DFT results

Cu2ZnGeTe4 (I-42m), -3% uniaxial strain along [110]
functional: GGA-PBEsol
remark: without LO-TO splitting
highest optical phonon frequency at Γ: 225 cm^-1

Bi3Nb4O16Sb (#1)
functional: HSE
calculated band-gap energy: 3.66 eV

ScGe (Cmcm)
functional: r²SCAN
cell parameter a: 4.008 Å
b lattice parameter: 10.09 Å
cell parameter along the c axis: 3.770 Å
density: 5.124 g/cm3
average nearest-neighbor distance ⟨d_NN⟩: 2.687 Å
minimum distance from Sc to its nearest neighbors: 2.761 Å
measured: a = 4.007, b = 10.06, c = 3.762 Å (powder, diffraction, on the paper's own axes)

GaInS3 (#194)
functional: MACE-MPA-0 (machine-learned potential)
average volume per atom: 21.5 Å^3/atom

La2InFeO6 (R-3), on the lattice of La2GaFeO6
functional: r²SCAN
net spin moment: 0.50 μB per atom

ordered Mg0.4Cd0.6Te (#119)
functional: r²SCAN
remark: without LO-TO splitting
highest optical phonon frequency at Γ: 278 cm^-1

rock-salt CaSe, uniaxial strain ∥ [111]: +1.5%
functional: PET-OMat-S (machine-learned potential)
energy difference ΔE with respect to the unstrained lattice: 1.268 meV per atom
uniaxial tensile stress (negative in compression): 1.030 GPa

MgScTi (#107)
functional: PET-MAD-S 1.6 (machine-learned potential)
formation energy per atom: 0.08 eV atom⁻¹

WMoRu4Ag2 (Amm2)
functional: r²SCAN
formation energy per atom: 0.37 eV atom⁻¹

ordered Cd0.2Hg0.6Zn0.2S0.2Te0.8 (#8)
functional: HSE
remark: doubtful: it includes the strain energy of another functional's geometry
ΔE_mix vs. Cm Cd4ZnSTe4 and Cm Hg4ZnSTe4: -10.47 meV per atom

hexagonal B2Nb
functional: r²SCAN
remark: without LO-TO splitting
highest optical phonon frequency at Γ: 796 cm^-1

ordered Hf0.5Zr0.5S1.5Se0.5 (#6), uniaxial strain ∥ [001]: -2%
functional: PET-OMat-S+D3(BJ) (machine-learned potential)
softest optical mode frequency at q = 0 (negative if unstable): 68.15 cm^-1

ordered PbCdS0.5Se1.5 (#6), [001]–[010] shear strain: +2.4%
functional: r²SCAN
energy difference ΔE with respect to the unstrained lattice: 1.003 meV per atom
σ_shear: 0.527 GPa

CaS2Y (#123)
functional: r²SCAN
remark: without LO-TO splitting
highest optical phonon frequency at Γ: 304 cm^-1

Rb2KTeH (P4/mmm)
functional: HSE
calculated lowest direct bandgap: 3.431 eV

Rb3YBr6 (R-3)
functional: GGA-PBEsol
static dielectric constant: 6.1

ordered Mg0.5Cd0.25Zn0.25Te0.75Se0.25 (#25)
functional: r²SCAN
⟨ε_∞⟩: 6.037
orientationally averaged refractive index in the long-wavelength limit: 2.457

SeSnTe3Zn3 (#160)
functional: HSE
calculated band-gap energy: 0.00 eV

CY2 electride (#166)
functional: HISS
density of states within about 0.2 eV of the Fermi energy: 0.407 states/eV per atom
average electron speed at the Fermi level: 2.033 10⁵ m/s

Al5P4As (R3m)
functional: HSE
calculated band-gap energy: 2.02 eV

SrAgO2 (C2/m), +1.2% uniaxial strain along [001]
functional: r²SCAN
softest optical mode frequency at q = 0 (negative if unstable): 63.80 cm^-1

NaO2Y (#160)
functional: r²SCAN
average volume per atom: 14.2 Å^3/atom
measured: NaO2Y (C2/c): volume 13.62 Å³/atom (diffraction)

K2SCl6 (Fm-3m)
functional: GGA-PBEsol
softest optical mode frequency at q = 0 (negative if unstable): 15.72 cm^-1
⟨ε_∞⟩: 3.898
orientationally averaged refractive index in the long-wavelength limit: 1.974
extraordinary minus ordinary refractive index: 0.000

Ir3Mo (#221)
functional: PET-OMAD-S (machine-learned potential)
VRH Poisson's ratio: 0.236
speed of sound (longitudinal, polycrystalline): 5.661 km s⁻¹
transverse wave speed c_T in a polycrystalline solid: 3.326 km s⁻¹
Debye temperature derived from elastic moduli: 453.1 K